DFT results

PBE predicts that SmCu2Ge2 [I4/mmm, No. 139] has a ΔH_f of -0.5 eV atom⁻¹.

r2SCAN+rVV10 gives Nb9Se [C2/m, No. 12] a ΔH_f of -0.1 eV atom⁻¹.

PBE gives MnCu2 [Fd-3m, No. 227] a magnetic moment of 0.0 μB per atom.

PBE predicts that Tl2BaSiS4 [I-42m, No. 121] has a ΔH_f of -1.0 eV atom⁻¹.

r2SCAN predicts that Sr2Mn2As2O [P-4m2, No. 115] has a calculated E_g (direct) of 0.37 eV.

HSEsol gives CsRbWO4 [Pnma, No. 62] a calculated E_g (direct) of 6.35 eV and a ρ of 5.18 g/cm³.

r2SCAN0 gives Ga2(BO3)F3 [R32] a calculated E_g (direct) of 8.13 eV, a ρ of 5.06 g/cm³ and a decomposition energy ΔE_d (compound minus competing phases) of 16 meV/atom.

r2SCAN predicts that YCoN2 [P4/mmm] (remark: the magnetic order is undecided) has a magnetic moment of 0.0 μB per atom.

r2SCAN gives NaLi2NbO4 [Pc, No. 7] (no spin) a K_0 of 55 GPa.

r2SCAN+U predicts that BeAlVO4 [Cmcm, No. 63] has a ρ of 3.91 g/cm³ and a decomposition energy ΔE_d (compound minus competing phases) of 93 meV/atom.

In experiments on Tl2HgSiTe4 (I-42m), the density is 7.687 g/cm³ (tetragonal, X-ray density). HSEsol gives Tl2HgSiTe4 [I-42m] a calculated E_g (direct) of 0.92 eV, a calculated E_g (with SOC) of 0.70 eV, a ρ of 7.78 g/cm³ and a decomposition energy ΔE_d (compound minus competing phases) of -10 meV/atom.

r2SCAN+rVV10 predicts that LiLu5Se8 [P-1, No. 2] has a V/N of 25 Å³ per atom.

Experiment gives AgCuS (Cmcm) a density of 6.26 g/cm³ (stromeyerite, calculated from X-ray cell). Experiment gives AgCuS (room-temperature orthorhombic (beta), Cmc21) a band gap of 1.25 eV (powder, 300 K, diffuse reflectance). r2SCANh gives AgCuS (copper silver sulfide) [Cmcm, No. 63] a calculated E_g (direct) of 1.84 eV, a ρ of 5.82 g/cm³ and a decomposition energy ΔE_d (compound minus competing phases) of -8 meV/atom.

r2SCAN+U gives HoCrWO6 [Pna21, No. 33] (remark: 4f moments left out) a magnetic moment of 0.0 μB per atom.

r2SCAN predicts that Sr2Pt2Hg [Immm] has a magnetic moment of 0.0 μB per atom.

r2SCAN predicts that AgTeS [Cc, No. 9] has a magnetic moment of 0.0 μB per atom.

PBE predicts that Na5Ni3H12 [Im-3m] has a magnetic moment of 0.0 μB per atom.

r2SCAN gives Cr2MnB3 [Cmcm] a ΔH_f of -0.4 eV atom⁻¹.

PBE gives CsH4BO4 [I-4] a ΔH_f of -1.5 eV atom⁻¹.

In the lab, SnSe (Pnma) shows a band gap of 0.96 eV (orthorhombic alpha-SnSe, single crystal, 300 K). r2SCAN predicts that orthorhombic stannous selenide [Pnma, No. 62] has a calculated bandgap energy of 1.0 eV.

r2SCAN+U gives BeMn(BO3)2 [R-3, No. 148] a shear modulus μ of 107 GPa and an E-modulus of 272 GPa.

PBE0 gives GdScWO6 [Pna21, No. 33] a calculated E_g (direct) of 5.74 eV and a ρ of 7.22 g/cm³.

r2SCAN+U gives Ni8O9 [Cm] a ρ of 6.36 g/cm³ and a Fermi-level density of states of 0.23 per eV per atom.

r2SCAN gives BaRu2S2 [I4/mmm, No. 139] a ρ of 6.95 g/cm³, a decomposition energy ΔE_d (compound minus competing phases) of 321 meV/atom, an atomisation energy per atom of 4.97 eV atom⁻¹ and a Fermi-level density of states of 0.68 per eV per atom.